TiWCu₂ in P4/mmm, #123; GGA-PBEsol; density of states within about 0.2 eV of the Fermi level: 1.027 states/eV per atom; mean Fermi velocity: 3.350 10⁵ m/s
ordered Ba₀.₅Ca₀.₅F₂ in R-3m, #166; PET-MAD-S 1.6+D3(BJ) (machine-learned potential); volume: 16.4 Å³/atom
Sn₃S₅Se in P3m1, #156; PET-OMAD-S+D3(BJ) (machine-learned potential); lowest optical phonon at the zone centre (negative if imaginary): 31.26 cm⁻¹
MgCd3Te4 in P3m1, +2% uniaxial strain along [11-20]; GGA-PBE; volume: 35.8 Å³/atom
Si₄C in Cm, #8, under biaxial strain of -0.5% in the (0001) plane; PET-OMAD-S (machine-learned potential); energy relative to the unstrained cell: 0.444 meV/atom; mean in-plane stress, positive in tension: -0.896 GPa
LiGaHf₂O₆ in Pmm2, #25; PW91; mean electron effective mass: 0.61 m_e
manganese monosulfide in Cmc2₁, #36; TASK; net magnetic moment: 0.00 μB/atom
ordered GeZr₀.₅Ti₀.₅O₃ in P4mm, #99; GGA-PBE; calculated smallest direct gap: 2.862 eV
NbSiC₂ in P3m1, #156, P3m1 configuration, 38% heteroatomic pairs; BLYP (remark: doubtful: it includes the strain energy of another functional's geometry); energy relative to the P63mc order: -49.48 meV/atom
Mn₆IrNi in P-6m2, #187; r²SCAN; density of states within about 0.2 eV of the Fermi level: 0.758 states/eV per atom
IrRuNiAl3 in P3m1; MACE-MPA-0 (machine-learned potential); shear modulus (Hill average): 90.56 GPa; Young's modulus (Hill average): 237.3 GPa; elastic constant C11: 350.8 GPa; elastic constant C12: 147.1 GPa; elastic constant C13: 125.7 GPa; elastic constant C33: 374.5 GPa
scandium tantalate in Cmc2₁, #36, under 15 GPa pressure; GGA-PBEsol (remark: doubtful); hole mass (harmonic mean over directions): 1.707 m_e
ordered LaNi₄Al₀.₅Ga₀.₅ in P-6m2, #187, +6.75% shear, axes [1-100] and [0001]; GGA-PBEsol; mean distance to the nearest neighbour: 2.449 Å; shortest distance from Ga to its first shell of neighbours: 2.351 Å; longest distance from Ga to its first shell of neighbours: 2.537 Å
LiTi3S6 in P-3m1; RPBE; density of states within about 0.2 eV of the Fermi level: 0.355 states/eV per atom
YGa5N6 in P-3m1; PET-OMAD-S (machine-learned potential); shear modulus (Hill average): 110.6 GPa; Young's modulus (Hill average): 279.6 GPa; elastic constant C11: 388.9 GPa; elastic constant C12: 133.2 GPa; elastic constant C13: 75.09 GPa; elastic constant C33: 433.1 GPa
dolomite-type BaB₂TiO₆; GGA-PBEsol; lattice constant a: 5.036 Å; lattice constant c: 16.34 Å; density: 4.203 g/cm³; mean distance to the nearest neighbour: 1.572 Å; vs experimental value: a = 5.021, c = 16.384 Å (diffraction)
Ba₂OsGaO₆ in Fm-3m, #225, lattice fixed to that of Sr₂OsGaO₆; GGA-PBEsol; density of states within about 0.2 eV of the Fermi level: 0.230 states/eV per atom; spin polarisation near the Fermi level: 24.37 %; largest spin moment on one atom: 1.141 μB
Ca2NCl in R-3m; GGA-PBEsol; volume: 18.5 Å³/atom
zirconium monochloride in R-3m, #166; DFT-LDA; volume: 21.2 Å³/atom; vs experimental value: volume = 22.37 Å³/atom (diffraction)
ScFe₃O₆ in R3, #146; GGA-PBE; net magnetic moment: 0.50 μB/atom
SnPtS2Se2, sheet; r²SCAN; electron affinity: 4.80 eV
Cs4CaPb3Br12 in Im-3m; LAK; formation energy: -1.84 eV/atom
HfSnS₃Se in P3m1, #156, [1-100] axis strained uniaxially by -1.2%; rev-vdW-DF2; volume: 23.2 Å³/atom
Li₅MnF₈ in Cmmm, #65; r²SCAN; net magnetic moment: 0.29 μB/atom